DFT results

| formula | symmetry | case | functional | remark | result | measured |
|---|---|---|---|---|---|---|
| rock-salt ytterbium monosulfide | - | - | HSEsol | - | elastic constant C33 157 GPa; elastic constant C44 37.4 GPa; elastic constant C66 37.4 GPa | - |
| NaAlGe | No. 129 | - | PBE0 | - | lattice constant a 4.158 Å; lattice constant c 7.369 Å | a = 4.164, c = 7.427 Å (diffraction) |
| titanium silicon carbide MAX phase | - | - | rVV10 | - | lattice constant a 3.090 Å; lattice constant c 17.755 Å | a = 3.074, c = 17.68 Å (diffraction) |
| samarium aluminate perovskite | - | - | r2SCAN+D4 | - | elastic constant C33 414 GPa; elastic constant C44 153 GPa; elastic constant C66 151 GPa | - |
| SeCl4 | C2/c | - | PBE+D3 | - | lattice constant a 16.482 Å; lattice constant b 10.058 Å; lattice constant c 14.796 Å; cell angle β 116.72 degrees | - |
| SrHI3O9 | No. 14 | - | r2SCAN0 | - | volume 14.8 Å³/atom | - |
| orthorhombic yttrium barium copper oxide | - | - | PBE+D3 | - | elastic constant C33 159 GPa; elastic constant C44 52.3 GPa; elastic constant C66 86.6 GPa | - |
| Heusler Mn2VAl | Fm-3m | - | BEEF-vdW | - | lattice constant a 5.828 Å | a = 5.897 Å (L2_1) |
| antifluorite magnesium germanide | - | - | DFT (r2SCAN) | of the electrons alone, at long wavelengths | refractive index 3.55 | refractive index 3.73 |
| CsSmGeSe4 | No. 19 | - | r2SCAN-L | 4f levels left out | calculated band gap 1.94 eV | band gap 2.2 eV (orthorhombic) |
| cubic gadolinium oxide | - | - | HSEsol | - | calculated band gap 5.09 eV | band gap 5.3 eV (bixbyite) |
| chalcopyrite LiInTe2 | I-42d | - | DFT (PBEsol) | - | lattice constant a 6.419 Å; lattice constant c 12.582 Å | a = 6.419, c = 12.486 Å (tetragonal) |
| Nb3Se5Cl7 | No. 11 | on the r2SCAN+rVV10 structure | LC-ωPBE | - | calculated least direct gap 6.99 eV | band gap 1.49 eV (monoclinic, 300 K) |
| orthorhombic palladium diselenide | - | - | PBE0 | - | highest phonon at Γ with LO-TO splitting 286 cm⁻¹ | - |
| Ti3O5(OH)2 | C2/m | on the r2SCAN+rVV10 structure | LC-ωPBE | - | calculated least direct gap 10.40 eV | Ti3O5(OH)2 (layered trititanate, C2/m): band gap 3.65 eV (nanostructure, UV-vis diffuse reflectance) |
| thallium bismuth telluride (TlBiTe2) | No. 166 | - | HSE06, corrected for spin-orbit coupling | - | formation energy -0.25 eV/atom | - |
| Na2ZnSn2S6 | No. 43 | - | HSE06+D3 | - | calculated band gap 2.94 eV | band gap 2.71 eV (orthorhombic) |
| Y-124 (Y-124) | - | - | vdW-DF3-opt2 | - | spin moment of Cu 0.00 μB | - |
| indium(III) telluride (In2Te3) | No. 44 | - | vdW-DF-cx | - | volume 35.2 Å³/atom | In2Te3 (F-43m): volume 35.18 Å³/atom (diffraction) |
| BaCoF4 | No. 36 | - | DFT (PBE) | - | formation energy -2.81 eV/atom | - |
| H-phase Ti2AlC | - | - | BLYP | - | bulk modulus 124 GPa | bulk modulus 144 GPa (MAX phase) |
| cubic boron nitride | - | - | r2SCAN+D3 | without LO-TO splitting | highest zone-center phonon frequency 1053 cm-1 | highest zone-centre phonon 1056 cm⁻¹ (zinc blende (cubic), Raman scattering) |
| potassium niobate (KNbO3) | No. 221 | - | optB86b-vdW | - | isotropic shear modulus 119 GPa; isotropic Young's modulus 294 GPa; isotropic Poisson's ratio 0.236; elastic constant C11 407 GPa; elastic constant C12 74.7 GPa; elastic constant C13 74.7 GPa | C11 255 GPa (cubic, high-temperature cubic phase), C12 80 GPa (cubic perovskite) |
| anglesite (lead sulfate) | No. 62 | - | B3LYP | - | electronic permittivity 3.20 | - |
| CuFeS2 | I-42d | - | OFR2 | in its own antiferromagnetic order | net magnetic moment 0.00 μB/atom | - |
| BaHo2CuO5 | No. 62 | - | DFT (PBE) | of the electrons alone, at long wavelengths | refractive index 2.54; birefringence 0.526 | - |
| Tl-2212 (Tl-2212) | - | - | r2SCAN0 | - | volume 14.7 Å³/atom | volume 14.52 Å³/atom (diffraction) |
| half-Heusler TiCoSb | F-43m | - | rev-vdW-DF2 | - | calculated band gap 1.07 eV | - |
| Lu5Si3 | No. 193 | - | DFT (r2SCAN) | - | volume 22.2 Å³/atom | volume 22.35 Å³/atom (diffraction) |
| B1 rubidium iodide | - | - | hybrid DFT (HSE06) | - | TO phonon at Γ 67.3 cm⁻¹ | zone-centre TO phonon 75 cm⁻¹ (infrared reflectivity oscillator fit) |
| ErVO4 | I41/amd | - | DFT (PBEsol) | - | lattice constant a 7.049 Å; lattice constant c 6.194 Å | a = 7.096, c = 6.273 Å (powder) |
| alpha-sodium iridate | - | - | hybrid DFT (HSE06) | - | formation energy -1.22 eV/atom | - |